First-principles data

[DFT (r2SCAN)] D019 InTi3, uniaxial strain ∥ [1-100]: -1%: avg. transverse strain εT = 0.317 %
[DFT-PBEsol] RaRbF6 in P3: energy relative to the ordered Pm-3 structure = -104.6 meV per atom
[TPSS] ordered Ba0.25Sr0.75O2 in Pmm2, strained +3.38% in shear between [001] and [100]: median ħω of optical transitions = 9.319 eV, E(ε) − E(0) = 2.442 meV per atom, shear stress τ = 1.239 GPa
[DFT (LDA)] MgLa2SnO6 in R-3: calculated band gap = 4.38 eV
[PET-OMat-S (machine-learned potential)] NbHf3N4 in C2/c: speed of sound (shear waves, polycrystal) = 2.732 km s⁻¹, Debye temperature ΘD from the average sound velocity = 404.3 K
[SevenNet-l3i5 (machine-learned potential)] NiNb7 in R-3m: mean atomic volume = 17.6 Å3/atom
[AM05] HfLi2K2S4 in C2/m, at the lattice parameters of K2Li2HfSe4 (remark: doubtful): average electron effective mass = 0.61 m_e
[DFT-PBEsol] LiNO3 (lithium nitrate) in R-3c, uniaxially strained by +1.5% along [1-100], zero transverse strain (remark: without LO-TO splitting): highest optical phonon frequency at Γ = 1408 cm^-1 [lab value: unstrained LiNO3 (R-3c): highest zone-centre phonon 1385 cm⁻¹ (single crystal, polarized Raman spectroscopy)]
[DFT (r2SCAN)] ordered FeSi0.5Ge0.5 in P2_1: electronic DOS in a window of about ±0.2 eV centered on the Fermi energy = 0.616 states/eV per atom, DOS spin polarization near EF = -49.32 %, highest spin magnetic moment among all atomic sites = 1.541 Bohr magnetons
[DFT (r2SCAN)] AgScTeSe in P2/m: enthalpy of formation = -1.09 eV atom⁻¹
[DFT (r2SCAN)] Gd2CuO4 (gadolinium cuprate) in I4/mmm, uniaxial strain ∥ [100]: -0.8%: magnetic moment per atom = 1.99 Bohr magnetons per atom
[hybrid DFT (HSE06)] ZnCu2Mn in P4/mmm, under biaxial strain of -1.5% in the (001) plane: calculated band gap = 0.00 eV
[DFT-PBEsol] Mn3PtN in P-4m2: incompressibility = 179 GPa
[DFT-PBEsol] In2Al2PSb3 in P-4m2: incompressibility = 53 GPa
[SevenNet-l3i5+D3(BJ) (machine-learned potential)] ordered Cd0.25Hg0.25Zn0.5Se in Pm: enthalpy of formation = -0.50 eV atom⁻¹
[SCAN+rVV10] In2Ca6O in Fm-3m, under biaxial strain of +2% in the (110) plane: electronic DOS in a window of about ±0.2 eV centered on the Fermi energy = 0.998 states/eV per atom